* PbMo₃ [Pm3̄n]: N12 calculated band gap 0.00 eV
* Ir₃Ca₂Si [R3̄m]: DFT (PBEsol) phonon-limited resistivity at 300 K 70.0 μΩ cm
* CoAuNa₂O₄ [Cm], biaxial ε∥ = +1.5%, (100) plane: DFT (r2SCAN) volume 14.2 Å³/atom
* InBN2 [P-4m2], +1.5% biaxial strain in the (110) plane: DFT (r2SCAN) lowest optical phonon at the zone centre (negative if imaginary) 242.1 cm⁻¹, mean lattice thermal conductivity at 300 K 21.39 W/(m K), lattice thermal conductivity across the c axis at 300 K 23.12 W/(m K), mean lattice thermal conductivity at 300 K with a single isotope of each element 21.50 W/(m K)
* lutetium(III) selenide (Lu₂Se₃) [R3̄c]: r²SCAN+SOC calculated smallest direct gap 2.489 eV
* AgAu₂Cu₂ [C2/c], (001) plane strained biaxially by +1.5%, remaining dimensions unchanged: PET-OMat-S (machine-learned potential) energy relative to the unstrained cell 5.480 meV/atom, mean in-plane stress, positive in tension 3.623 GPa
* manganese monogermanide (MnGe) [P6/mmm], in the MnSn lattice: HISS net moment 2.10 μB/atom; vs experimental value: unstrained MnGe (cubic B20 (FeSi type), P213): saturation moment per atom = 1 μB (ceramic, high-field magnetisation)
* Mg₃S₂Se [Immm]: PBEsol+D3(BJ) lowest optical phonon at the zone centre (negative if imaginary) 128.4 cm⁻¹, mean electronic relative permittivity 5.900, long-wavelength refractive index (mean over directions) 2.429
* Al₂YN₃ [Imm2]: DFT (r2SCAN) calculated smallest direct gap 2.239 eV
* NbGe2 [I4/mmm]: hybrid DFT (HSE06) energy of formation -0.32 eV/atom; vs experimental value: NbGe2 (P6222): formation enthalpy = -20.8 kcal/mol (298 K)
* InFeZr₂ [P4/mmm]: PET-OMat-S (machine-learned potential) shear modulus (Hill average) 26.33 GPa, Young's modulus (Hill average) 72.82 GPa, elastic constant C11 163.2 GPa, elastic constant C12 73.94 GPa, elastic constant C13 75.37 GPa, elastic constant C33 156.9 GPa
* TiV2Cr [P4/mmm]: MACE-MPA-0 (machine-learned potential) (remark: doubtful: the cell is unstable against strain in DFT) bulk modulus 140 GPa
* GeSi2 [P3m1], -2.4% uniaxial strain along [0001]: PET-OMat-S (machine-learned potential) volume 21.0 Å³/atom
* Al₃Co₄Ti [I4/mmm]: PET-OMat-S (machine-learned potential) shear modulus (Hill average) 76.76 GPa, Young's modulus (Hill average) 201.3 GPa, elastic constant C11 316.4 GPa, elastic constant C12 63.99 GPa, elastic constant C13 149.4 GPa, elastic constant C33 238.5 GPa
* GaAuMn [P6₃/mmc]: DFT (LDA) (remark: doubtful: it includes the strain energy of another functional's geometry) energy of formation 0.03 eV/atom
* ordered Ir₃Si₀.₅Ge₀.₅ [I4̄2m], under uniaxial strain of +1.5% in the [001] direction: DFT (r2SCAN) calculated band gap 0.00 eV